First-principles data

Q: What does DFT (PBEsol) give for a nanosheet of Mo₃WS₄Se₄ (remark: doubtful: the cell and its end members may not have kept one structure)?
A: The energy of mixing from WSSe and MoSSe as such sheets is -1.500 meV/atom.

Q: What does DFT (PBEsol) give for Ag₂S (space group P4₃2₁2, tetragonal)?
A: The volume is 19.2 Å³ per atom.
In experiments on Ag2S (P21/c), the volume is 18.95 Å³/atom (diffraction).

Q: What does DFT (r2SCAN) give for a zinc-for-aluminum substitution (next to 8 Al and 4 Ga) in GaAl (space group Pm, monoclinic) (1 out of 16) (remark: doubtful)?
A: The density of states within about 0.4 eV of the Fermi level is 0.321 states/eV per atom.

Q: What does DFT (LDA) give for D019 Ni₃Sn (remark: doubtful)?
A: The density of states within about 0.2 eV of the Fermi level is 0.575 states/eV per atom.

Q: What does DFT (PBE) give for In2AlPAs2 (space group Cm)?
A: The lattice constant a is 13.92 Å, the lattice constant b is 4.212 Å, the lattice constant c is 5.954 Å, the density is 4.597 g/cm³, the mean distance to the nearest neighbour is 2.486 Å and the β of the conventional cell is 115.2 °.

Q: What does DFT (r2SCAN) give for neutral antisite selenium on the sulfur sublattice (site 2 of 2) in Zn₃S₂Se (space group P2₁, monoclinic) (24-site supercell)?
A: The mean outward shift of the defect site's first shell of neighbours is 0.080 Å and the largest shift of a host atom is 0.088 Å.

Q: What does PBE+D3(BJ) give for the (11-20) facet of AlBiO₃ (space group R-3, rhombohedral) (film thickness 7.6 Å)?
A: The calculated band gap is 2.53 eV.

Q: What does DFT (PBE) give for Mg₂CdZn₃S₃Se₃ (space group P31m, trigonal)?
A: The bulk modulus is 53 GPa.

Q: What does MACE-MPA-0+D3(BJ) (machine-learned potential) give for a lead-for-gallium substitution (site 2 of 3) in Ga₆AsN₅ (space group P31m, trigonal) (1 out of 18)?
A: The substitution energy is 2.56 eV.

Task: estimate the DFT (PBE) result for a neutral arsenic-site vacancy (site 2 of 4) in Ga₂Al₃As₄Sb (space group Cm, monoclinic) (30-site supercell).
Answer: mean outward shift of the defect site's first shell of neighbours -0.313 Å and largest shift of a host atom 0.567 Å

Task: estimate the PBE+D4 result for the (11-20) facet of gray antimony (Sb) (film thickness 13.1 Å).
Answer: calculated band gap 0.00 eV
As measured, bulk Sb (amorphous) has a band gap of 0.1 eV.

Q: What does DFT (PBE) give for Nb3As3IBr2 (space group Cm)?
A: The density of states within about 0.4 eV of the Fermi level is 0.562 states/eV per atom.

Q: What does GLLB-SC give for the (110) surface of zinc-blende AlP (space group F-43m) (11.7 Å film)?
A: The calculated smallest direct gap is 2.922 eV.
Experimentally, bulk AlP (zincblende, F-43m) has a smallest direct gap of 3.62 eV (298 K).

Q: What does DFT (r2SCAN) give for RuCuAl4 (space group R-3m)?
A: The density of states within about 0.4 eV of the Fermi level is 0.364 states/eV per atom.

Task: estimate the SevenNet-0 (machine-learned potential) result for the (001) facet of anatase HfO₂ (film thickness 7.9 Å).
Answer: surface energy 1.26 J/m²

Q: What does DFT (PBEsol) give for BAlIn₂Sb₂As₂ (space group Amm2, orthorhombic)?
A: The volume is 25.6 Å³ per atom.

Task: estimate the DFT (r2SCAN) result for the (11-20) surface of L11 CuNi (space group R-3m) (8.7 Å film).
Answer: density of states within about 0.2 eV of the Fermi level 1.038 states/eV per atom

Q: What does DFT (r2SCAN) give for F substituting for C (site 4 of 4) in Si2C3 (space group I-4m2) (1 in 30) (remark: doubtful: it includes the strain energy of another functional's geometry)?
A: The substitution energy is 1.59 eV.

Task: estimate the PET-MAD-S 1.6 (machine-learned potential) result for the (111) surface of AuIn2 (space group Fm-3m) (11.6 Å film).
Answer: surface energy 0.62 J/m²

Q: What does DFT (LDA) give for the (100) facet of YCu₂ (space group Imma, orthorhombic) (film thickness 8.5 Å) (remark: doubtful: it includes the strain energy of another functional's geometry)?
A: The surface energy is 1.60 J/m².

Q: What does vdW-DF-cx give for the (100) facet of t-ZrO₂ (film thickness 5.4 Å) (remark: doubtful: it includes the strain energy of another functional's geometry)?
A: The surface energy is 1.94 J/m².
In experiments on ZrO2 (tetragonal, P42/nmc), the mean surface energy is 0.9 J/m² (nanostructure, surface enthalpy, nanocrystalline samples, area from XRD crystallite size, oxide melt solution calorimetry).

Q: What does DFT (LDA) give for CaMnZn₂ (space group P4/nmm, tetragonal)?
A: The net moment is 0.73 μB per atom.

Q: What does HSE06@PBE give for the (11-20) facet of InF₃ (space group R-3c, rhombohedral) (film thickness 13.5 Å)?
A: The electron affinity is 6.31 eV.

Task: estimate the DFT (PBEsol) result for a fluorine-for-oxygen substitution (next to 1 In) in Ba₃In₂O₆ (space group I4/mmm, tetragonal) (F doping level: 16.7%).
Answer: lattice constant a 4.270 Å, lattice constant c 20.75 Å, mean distance from the doped site to its nearest neighbour 2.383 Å and change in volume per atom 0.707 %

Task: estimate the r²SCAN+rVV10 result for the (110) facet of zinc-blende GaBi (film thickness 11.2 Å) (remark: doubtful: so small a gap may close between the k-points).
Answer: calculated band gap 0.06 eV

Task: estimate the DFT (PBE) result for SnF₂ (space group Fm-3m, cubic).
Answer: bulk modulus 72 GPa
Experiment gives SnF2 (monoclinic, C2/c) a bulk modulus of 17.19 GPa (single crystal, 293 K, adiabatic, Hill average of single-crystal constants, ultrasonic pulse).

Q: What does optB86b-vdW give for a sheet of WMo2S6 (space group Cm) (2 layers) (remark: doubtful)?
A: The ionization potential is 5.46 eV.

Task: estimate the DFT (r2SCAN) result for the (11-20) surface of In4NAs3 (space group R3m) (4.1 Å film).
Answer: calculated smallest direct gap 1.890 eV

Task: estimate the DFT (LDA) result for a silver-for-lead substitution (next to 6 S) in Pb₅S₃Se₂ (space group R-3m, rhombohedral) (Ag doping level: 5%).
Answer: calculated gap between filled and empty levels 0.000 eV

Task: estimate the DFT (r2SCAN) result for the (100) facet of Sc₅InN₆ (space group C2/m, monoclinic) (film thickness 9.6 Å).
Answer: electron affinity 2.62 eV

Task: estimate the DFT (PBEsol) result for a tin-for-molybdenum substitution (site 1 of 2) in MoN (space group P6₃/mmc, hexagonal) (1 out of 16).
Answer: lattice constant a 2.847 Å, lattice constant c 11.35 Å, mean distance from the doped site to its 6 nearest neighbours 2.246 Å and change in volume per atom 1.668 %

Q: What does DFT (PBEsol) give for a nanosheet of Al₂BN₃?
A: The calculated band gap is 3.31 eV.